r²SCAN+U run on rhombohedral MgSi(BO3)2 [R-3] finished: E_form = -2.87 eV/atom
DFT (r2SCAN) run on LaRh3Ga2 [P6/mmm] finished: E_form = -0.87 eV/atom
Boltzmann equation in PET-MAD, on a structure that the potential relaxed and DFT didn't run on alpha-AlF3, temperature: 300 finished: wave-like tunneling fraction of κL at 300 K from the Boltzmann transport equation with a machine learning potential = 2.87 %, 4ph share of the total scattering rate of heat-carrying phonons at 300 K (phonon BTE with an ML potential) = 6.7 %, phonon mean free path at which the normalized cumulative κL reaches 0.5 (BTE with an MLFF, T = 300 K) = 12.2 nm, κ_lat (a axis, 300 K, MLIP-BTE) = 17.34 W m-1 K-1, lattice thermal conductivity along the b axis at 300 K from the Boltzmann transport equation with a machine-learning potential = 17.34 W m-1 K-1, lattice thermal conductivity κL in the c direction at 300 K from the phonon BTE with a machine learning interatomic potential = 24.75 W m-1 K-1; vs experiment: AlF3 (phase not stated): thermal conductivity 0.31 W/(m K) (cross-plane, 0.194-0.544 um film on sapphire)
DFT (r2SCAN) run on trigonal ordered ZnZr0.9375Ti0.0625N2 [P3m1] finished: magnetic moment per atom = 0.00 μB/atom
r²SCAN+U run on Nd2Ti2O7 [P21] (remark: 4f moments left out) finished: magnetic moment per atom = 0.00 μB/atom
anisotropic Eliashberg theory in r²SCAN run on CaC7 [Cmmm], spin-orbit: if heavy finished: Tc (anisotropic Eliashberg, r2SCAN, any SOC correction included) = 19.7 K
DFT (r2SCAN) run on trigonal BaSi2 [P-3m1] finished: mass density = 4.20 g/cm^3, formation energy ΔEcp relative to the most competing phases = 31 meV/atom, E_coh = 4.22 eV/atom, DOS(EF) = 0.28 per eV per atom; vs experiment: density 4.26 g/cm³ (high-pressure form, EuGe2 type)
DFT (r2SCAN) run on hexagonal CaNd3Sc4Te8 [P63mc] finished: spectral width of the hyperbolic region = 0.00 eV, C* (CIE L*C*h) = 18, CIELAB lightness = 52, a* (redness/greenness) = 17, b* color value (+ yellow, − blue) = -1, minimum plasma energy over polarizations = 1.58 eV
an independent-particle absorption spectrum (r²SCAN, shifted to HSE06's gap) run on W15Te6Se10S14 [P3] finished: theoretical optical absorption edge minus bandgap = 0.00 eV, birefringence at 589 nm = 1.158, refractive index at 589 nm = 4.28
r²SCAN+rVV10 run on orthorhombic Zn3AsI3 [Pmm2] finished: E_form = -0.52 eV/atom
hybrid DFT (HSE06) run on hexagonal ZrCl2 [P63/mmc] finished: theoretical smallest direct band-gap energy Eg,dir = 2.06 eV
DFT (r2SCAN) run on tetragonal TiVON [P4/mmm] finished: volume = 9.5 Å^3/atom
DFT (r2SCAN) run on rhombohedral ZrNb7 [R-3m], (11-20) slab finished: surface energy σ = 2.08 J/m^2
DFT (r2SCAN) run on tetragonal MgCuGa2 [P42/mnm] finished: mass density = 5.47 g/cm^3, formation energy ΔEcp relative to the most competing phases = 161 meV/atom, E_coh = 2.85 eV/atom, DOS(EF) = 0.37 per eV per atom
r²SCAN+rVV10 run on orthorhombic Cd5P2I4 [C222], (010) slab finished: ionization potential (IP) = 5.91 eV
r²SCAN+rVV10 run on rhombohedral InSbS3 [R-3m] finished: volume = 23.4 Å^3/atom
DFT (r2SCAN) run on hexagonal Al3B8 [P6/mmm], spin-orbit: if heavy finished: ωln = 57.2 meV, clean-limit London penetration depth (r2SCAN, with any spin-orbit correction) = 32 nm, ξ_clean (r²SCAN, incl. spin-orbit coupling correction, if any) = 297 nm, r2SCAN pairing gap variation over the Fermi surface, with spin-orbit correction if any = 99 %, λ⟨ω²⟩ (r2SCAN, with any SOC correction) = 2492 meV²
DFT (r2SCAN) run on orthorhombic YAlC [Cmcm] finished: 300 K resistivity of 8-nm-wide square nanowires from r2SCAN, corrected for spin-orbit interaction where applicable = 41.1 micro-ohm cm, r2SCAN Drude scattering time τ of electrons at 300 K, including any SOC correction = 28.8 fs, r2SCAN Ziman electron-phonon resistivity at 77 K, SOC-corrected where applicable = 1.87 micro-ohm cm, unscreened free-carrier plasma energy (r2SCAN meta-GGA, any SOC correction included) = 2.77 eV, d ln ρe-ph/dT at T = 300 K (r2SCAN, SOC-corrected where applicable) = 0.459 % per K, ratio of the resistivity along the least conductive direction to that along the most conductive = 2.29
DFT (r2SCAN) run on SrLaNiO4 [I4mm] finished: magnetic moment per atom = 0.00 μB/atom
r²SCAN, for the best-conducting or the mean polarisation run on trigonal Cu37Ga9Si6 [P3] finished: ħω_p of the lowest plasmon (most conductive polarisation or polarisation average) = 15.17 eV
DFT (r2SCAN) run on Ba2Ta5Nb10O32 [R3] finished: largest site-resolved magnetic moment = 0.09 μ_B, μ_0M_s = 0.01 T, magnitude of the spin polarisation P at the Fermi energy = 15 %
r²SCAN+rVV10 run on MgAl2SiN4 [Pmn21], temperature: 500 finished: lattice contribution to the c-axis thermal conductivity at 500 K from Boltzmann transport theory at the r2SCAN level = 55.01 W m-1 K-1
PBEsol, with the gap widened to HSE06's run on hexagonal ordered Ga0.5Al0.5Te0.5Se0.5 [P63mc], carriers: holes finished: electronic dielectric constant with a scissor shift to the HSE06 band gap = 7.3, static relative permittivity εr with the bandgap opened to match HSE06 = 9.0
DFT-LDA run on orthorhombic LaRuRh2Si2 [Imma] finished: mass density = 8.79 g/cm^3, formation energy ΔEcp relative to the most competing phases = 14 meV/atom, DOS(EF) = 0.35 per eV per atom
an optimally tuned hybrid (PBE-based) run on orthorhombic Y2ScH3O3 [Imm2] finished: tuned fraction of short-range exact exchange = 37.3 %, spread of the Wannier function used for tuning = 1.55 Å²
r²SCAN+rVV10 run on rhombohedral ordered KCdWTe2I1.5Cl1.5 [R3] finished: magnetic moment per atom = 0.00 μB/atom
DFT (r2SCAN) run on cubic AlHf5N8 [F-43m] finished: E_form = -1.61 eV/atom
DFT (r2SCAN) run on trigonal TaW2 [P-3c1] finished: volume = 16.8 Å^3/atom
DFT (r2SCAN) run on brownmillerite Sr2Fe2O5 [Ima2] finished: volume = 13.5 Å^3/atom; vs experiment: volume 13.57 Å³/atom (diffraction)
AMSET without the carriers' screening of phonons (r²SCAN's bands fitted to HSE06's, with spin-orbit coupling) run on monoclinic ordered Mg0.25Zn0.75Sb [P21], temperature: 900, bands: hse06, carriers: holes, doping: 19 finished: AMSET power factor S²σ at optimal hole doping at 900 K = 34.2 μW/(cm K²), maximum p-type power factor along the best axis at 900 K from AMSET = 38.3 μW/(cm K²), AMSET peak σS² along the most favorable axis divided by σS² along the least favorable axis at equal p-type doping and 900 K = 1.3, ZT_max (p-type, T = 900 K, κph assumed) = 1.41
DFT (r2SCAN) run on Al3CrZr24N32 [I4/mmm] finished: minimum plasma energy over polarizations = 4.89 eV, plasma frequency anisotropy ωp,mid/ωp,max along the principal axes = 0.97, flat-surface solar absorptance = 45 %, light transmittance τv of a layer of thickness 200 nm under daylight illumination = 9 %, plasmonic FOM (−Re ε/Im ε) at 555 nm = 0.00, reflectance R at λ = 555 nm = 10 %
DFT (r2SCAN) run on orthorhombic InGeSiP [Pmn21] finished: r2SCAN electronic dielectric constant = 11.62